Mo6SnGe (space group Pm-3); LDA; average DOS within approximately ±0.4 eV of the Fermi level: 0.518 states/eV per atom; Hill shear modulus: 121.2 GPa; polycrystalline Young's modulus (Hill): 313.6 GPa; largest normal-mode wavenumber at the simulation cell's Brillouin-zone center: 258.7 cm^-1; mixing energy relative to Mo₃Ge and Mo₃Sn in the Pm-3n structure: 17.64 meV per atom; Poisson's ratio (Hill): 0.294
PdPt5Ag2 (space group Immm), +1.6% uniaxial strain along [001], other dimensions held; EAM (force field); total energy per atom referenced to zero strain: 3.329 meV per atom; axial stress under uniaxial loading (tensile positive): 4.275 GPa
GdCuO2 (space group P63/mmc), at 4.5 GPa; EV93; magnetic moment: 1.75 Bohr magnetons per atom
TiPtAg (space group P4/nmm, tetragonal); HSE06; average DOS within approximately ±0.2 eV of the Fermi level: 0.306 states/eV per atom
MgYPd₂ (space group Fm-3m, cubic); PBEsol; atomic volume: 18.5 A^3/atom
TiRuNiAl (space group F-43m, cubic); PBEsol+SOC; average DOS within approximately ±0.2 eV of the Fermi level: 0.740 states/eV per atom
RbGaC₂O₆ (space group R-3, rhombohedral); optB86b-vdW; calculated band gap: 3.81 eV
SiGe (space group P-6m2, hexagonal); r2SCANh; calculated direct band gap: 1.064 eV
BaAgIBr₂ (space group C2/m, monoclinic); HISS; calculated band gap: 4.25 eV
Ti2Si3C5 (space group P3m1); r2SCAN; density ρ: 3.489 g/cc; average nearest-neighbor distance: 1.915 Å; a-axis length: 3.174 Å; lattice parameter c: 13.09 Å; Ti-site bond length averaged over the 4 nearest neighbours: 2.009 Å
Ga₂Se₃ (gallium(III) selenide) (space group Cm, monoclinic); LDA; atomic volume: 26.0 A^3/atom; vs experiment: Ga2Se3 (Cc): volume = 24.56 Å³/atom (diffraction)
SnPtS₂Se₂ (space group P2/m, monoclinic); HSE12s; calculated band gap: 1.34 eV
Ta2HfVN4 (space group P4mm); HSE06; average DOS within approximately ±0.2 eV of the Fermi level: 0.362 states/eV per atom
YWN3 (space group Pmc21); r2SCAN; softest optical mode frequency at q = 0 (negative if unstable): 88.51 cm^-1; average electronic part of the relative permittivity: 8.169; n∞ (orientational average): 2.858
TlNbOBr4 (space group C2), +3.6% shear strain between [010] and [100]; r2SCAN+rVV10 (remark: without LO-TO splitting); highest Γ-point phonon frequency: 696 cm^-1
Fe2Pd4CuPt (space group Cmmm); HSE06; heat of formation: -0.34 eV per atom
NaLiBe2Sb2 (space group P-3m1), +1.2% uniaxial strain along [11-20]; AM05; softest optical mode frequency at q = 0 (negative if unstable): 47.30 cm^-1
LaIrGe₂Sn (space group I4mm, tetragonal); PET-OMat-S (machine-learned potential); atomic volume: 22.1 A^3/atom
Ag₂Sb₂O₇ (space group C2/m, monoclinic); MACE-MPA-0 (machine-learned potential) (remark: doubtful: it relaxed to a cell whose proportions differ from the given one's by over 8%); heat of formation: -0.91 eV per atom
RbAgSe (space group P6₃/mmc, hexagonal); HSE06; calculated band gap: 1.04 eV
Cd₂PbS₂Te (space group Imm2, orthorhombic); r2SCAN; atomic volume: 30.1 A^3/atom
Sc₂Si (space group I4/mcm, tetragonal); PBEsol; atomic volume: 19.7 A^3/atom
Ba2Zn4AlGaSn2 (space group Amm2); r2SCAN+rVV10 (remark: doubtful); average DOS within approximately ±0.2 eV of the Fermi level: 0.364 states/eV per atom
TiW2Ir (space group P42/mmc); HSE06; average DOS within approximately ±0.2 eV of the Fermi level: 0.655 states/eV per atom
SrPb₅Te₆ (space group C2/m, monoclinic); HSE06; calculated band gap: 1.57 eV
ZrPt₇ (space group Fm-3m, cubic); HSE06; heat of formation: -0.58 eV per atom
Nb₃Mo₃RuCu (space group Pmm2, orthorhombic); PBEsol (remark: without LO-TO splitting); highest Γ-point phonon frequency: 310 cm^-1
Fe2Co3Ge (space group P-3m1), -2% uniaxial strain along [0001]; r2SCAN; atomic volume: 11.5 A^3/atom
LaInSi₂ (space group P-3m1, trigonal); PBEsol; atomic volume: 22.9 A^3/atom
FeB-type hafnium monosilicide, 7.5 GPa; r2SCAN (remark: without LO-TO splitting); highest Γ-point phonon frequency: 443 cm^-1
NiWO₄ (nickel tungstate) (space group P2/c, monoclinic), biaxially strained by +1.5% in the (010) plane; MACE-MPA-0 (machine-learned potential) (remark: not the ground state); total energy per atom referenced to zero strain: 3.979 meV per atom; average in-plane stress (tensile positive): 3.689 GPa
Ir₂SnPb₃ (space group Pn-3m, cubic), +4.5% [001]/[110] shear strain; PBEsol; σ_shear: 0.825 GPa